Calculated properties

crystal; symmetry; system; functional; result; experimental value
YSeCl; Pmmn; on the lattice of YSCl; r²SCAN+D3(BJ); calculated lowest direct bandgap 2.522 eV; -
Pb6S2SeTe3; Pmmm; -; mBEEF; calculated lowest direct bandgap 0.399 eV; -
Ba3Pb2Nb4O15; No. 156; -; HSE; calculated lowest direct bandgap 4.256 eV; -
InBiSe2; R3m; -; HSE; "calculated lowest direct bandgap 0.618 eV; hole conductivity effective mass (directional harmonic mean) 0.267 mₑ"; -
Ti3Si5C8; No. 156; -; GGA-PBEsol; calculated lowest direct bandgap 0.704 eV; -
KInP2S7; No. 5; at 2 GPa; GW (G₀W₀@r²SCAN); calculated lowest direct bandgap 3.707 eV; -
HfTiNi2Si2; No. 160; -0.5% biaxial strain in the (0001) plane; DD-r²SCANH; calculated lowest direct bandgap 1.429 eV; -
CsPbBr3 (cesium lead tribromide); No. 63; +2% uniaxial strain along [100], other dimensions held; revPBE0; calculated lowest direct bandgap 4.492 eV; -
α-cristobalite germanium oxide; -; -; MGGAC; calculated lowest direct bandgap 4.785 eV; GeO2 (rutile, P42/mnm): band gap = 4.6 eV
C16H4Cl4N4; No. 2; at 1.5 GPa; mBEEF; calculated lowest direct bandgap 1.744 eV; -
C4H2N4S4; No. 15; -; vdW-DF3-opt1; calculated lowest direct bandgap 3.285 eV; -
α-nitrogen; No. 205; -; r²SCAN+D3(BJ); calculated lowest direct bandgap 7.781 eV; N2 (Pa-3): optical gap = 8.5 eV (film, 6 K, VUV absorption)
Zn2SiSe4; No. 122; -; GGA-PBEsol; calculated lowest direct bandgap 1.358 eV; -
B6As5Sb; Pm; -; r²SCAN; calculated lowest direct bandgap 1.248 eV; -
C5H12Te4; No. 82; -; DD-RSH-CAM; calculated lowest direct bandgap 4.334 eV; -
Xe (xenon); No. 229; +1.2% shear strain between [001] and [110]; r²SCAN; calculated lowest direct bandgap 6.929 eV; unstrained Xe (solid, Fm-3m): band gap = 9.28 eV (exciton absorption spectrum)